crystal & space group & system & measured & functional & remark & result \\
\hline
rhombohedral AgCuTa$_{2}$O$_{6}$ & R32, rhombohedral & uniaxial ε_[0001] = +1%, ε$_{⊥}$ = 0 & - & DFT-PBEsol & - & average distance from each atom to its closest neighbor 2.031 Å; shortest Ag nearest-neighbour distance 2.264 Å; longest Ag–neighbour distance in the first coordination sphere 2.264 Å \\
cubic Al$_{3}$Ag & Pm$\bar{3}$m, cubic & in the unit cell of Pt$_{3}$Ag & - & MACE-MPA-0 (machine-learned potential) & - & polycrystalline P-wave velocity 5.140 km/s; polycrystalline shear wave velocity 1.841 km/s; Θ$_{D}$ (elastic) 247.6 K \\
SnO$_{2}$ & - & 2D form, +2% in-plane uniaxial strain perpendicular to the shortest lattice vector, other dimensions fixed & - & vdW-DF2 & doubtful & hole effective mass m$_{h}$* harmonically averaged over directions 4.126 m0 \\
tetragonal LuScO$_{2}$Cl$_{2}$ & P4mm, tetragonal & - & - & SevenNet-l3i5+D3(BJ) (machine-learned potential) & doubtful: it relaxed to a cell whose proportions differ from the given one's by over 8%; without LO-TO splitting & maximum zone-center phonon frequency (no LO-TO splitting) 562 cm⁻¹ \\
orthorhombic La$_{2}$Ru$_{6}$InSi$_{3}$ & Pmm2, orthorhombic & uniaxial [001] strain of -3% & - & DFT-PBEsol & - & average Poisson strain 1.039 % \\
InB3N3P & Pmm2 & - & - & GFN1-xTB (tight binding) & doubtful: it relaxed to a cell whose proportions differ from the given one's by over 8% & wavenumber of the lowest-lying optical phonon at the Brillouin zone centre (negative if imaginary) -273.1 cm⁻¹ \\
MnFe2CoB2 & Cm & - & - & SevenNet-0 (machine-learned potential) & - & formation energy per atom -0.35 eV atom⁻¹ \\
rhombohedral ordered CdS$_{0.6}$Se$_{0.4}$ & R3m, rhombohedral & - & - & DFT-PBEsol & - & length of lattice vector a 4.188 Å; cell parameter along the c axis 51.39 Å; mass density 5.208 g/cc; average distance from each atom to its closest neighbor 2.543 Å; shortest Se nearest-neighbour distance 2.605 Å; longest Se–neighbour distance in the first coordination sphere 2.634 Å \\
trigonal Ge$_{2}$SbGaTe$_{5}$ & P3m1, trigonal & -1.6% equibiaxial strain in (0001) & - & DFT (LDA) & - & DOS near E$_{F}$ (about ±0.2 eV) 0.324 states/eV per atom \\
orthorhombic ordered Sn$_{0.5}$Si$_{0.5}$O$_{2}$ & Cmmm, orthorhombic & +1% equibiaxial strain in (001) & - & DFT-PBEsol & - & hole effective mass m$_{h}$* harmonically averaged over directions 1.358 m0; energy difference ΔE with respect to the unstrained lattice 2.164 meV atom⁻¹; ⟨σ$_{∥}$⟩ (tension positive) 3.880 GPa \\
monoclinic ZrSnS$_{2}$Se$_{2}$ & Pm, monoclinic & +3.6% equibiaxial strain in (100) & - & DFT (LDA) & - & computed band gap 0.00 eV \\
BiSbSe3 & Cm & - & - & DFT (LDA) & doubtful: the gap is so narrow that the bands may be crossed or inverted & computed direct gap E$_{g}$,dir 0.191 eV \\
Ta2RhCoAl4 & R-3m & at 12 GPa & - & DFT-PBE & - & total magnetic moment per atom 0.49 μB per atom \\
orthorhombic Ga$_{2}$AlAs$_{2}$Sb & Imm2, orthorhombic & uniaxial [100] strain of -0.75% & - & HSE06@PBE & - & computed direct gap E$_{g}$,dir 1.094 eV \\
trigonal LiNbO$_{3}$ & - & uniaxial [1$\bar{1}$00] strain of -3% & unstrained LiNbO3 (R-3): highest zone-centre phonon = 738 cm⁻¹ (powder, Raman scattering) & DFT-PBEsol & without LO-TO splitting & maximum zone-center phonon frequency (no LO-TO splitting) 880 cm⁻¹ \\
rhombohedral ZnGeN$_{2}$ & R3m, rhombohedral & -1.6% equibiaxial strain in (0001) & - & DFT-PBEsol & - & energy difference ΔE with respect to the unstrained lattice 6.995 meV atom⁻¹; ⟨σ$_{∥}$⟩ (tension positive) -6.053 GPa \\
CsYMg8 & C2/m & - & - & DFT-PBE & - & average first-shell bond length around the Mg site 3.217 Å \\
hcp Pt & P63/mmc & +1.5% biaxial strain in the (0001) plane & - & DFT-PBE & - & DOS near E$_{F}$ (about ±0.2 eV) 2.217 states/eV per atom; average Fermi velocity 3.160 10⁵ m/s; ⟨σ$_{∥}$⟩ (tension positive) 4.762 GPa \\
tetragonal ordered Zn$_{0.2}$Hg$_{0.8}$S & I$\bar{4}$m2, tetragonal & - & - & MACE-MPA-0 (machine-learned potential) & - & elastic constant C$_{44}$ 25.14 GPa; ν (Hill average) 0.353; polycrystalline P-wave velocity 3.298 km/s; polycrystalline shear wave velocity 1.573 km/s; Θ$_{D}$ (elastic) 178.8 K \\
trigonal Cu$_{2}$InAlO$_{4}$ & P$\bar{3}$m1, trigonal & +1.5% equibiaxial strain in (10$\bar{1}$0) & - & SevenNet-l3i5 (machine-learned potential) & - & volume per atom 12.3 Å3/atom \\
trigonal GaBPSb & P3m1, trigonal & - & - & GLLB-SC & doubtful & effective mass of electrons 0.37 m0 \\
rhombohedral PbCdS$_{2}$ & R$\bar{3}$m, rhombohedral & in the unit cell of PbHgS$_{2}$ & - & DFT-PBEsol & - & average distance from each atom to its closest neighbor 2.794 Å; average distance from the Cd site to its 6 nearest neighbors 2.745 Å \\
rock salt GdBi & - & +0.8% equibiaxial strain in (111) & - & DFT-PBEsol & - & volume per atom 31.4 Å3/atom \\
monoclinic InGa$_{3}$Al$_{2}$N$_{6}$ & Cm, monoclinic & -2% equibiaxial strain in (001) & - & DFT-PBE & - & volume per atom 11.7 Å3/atom \\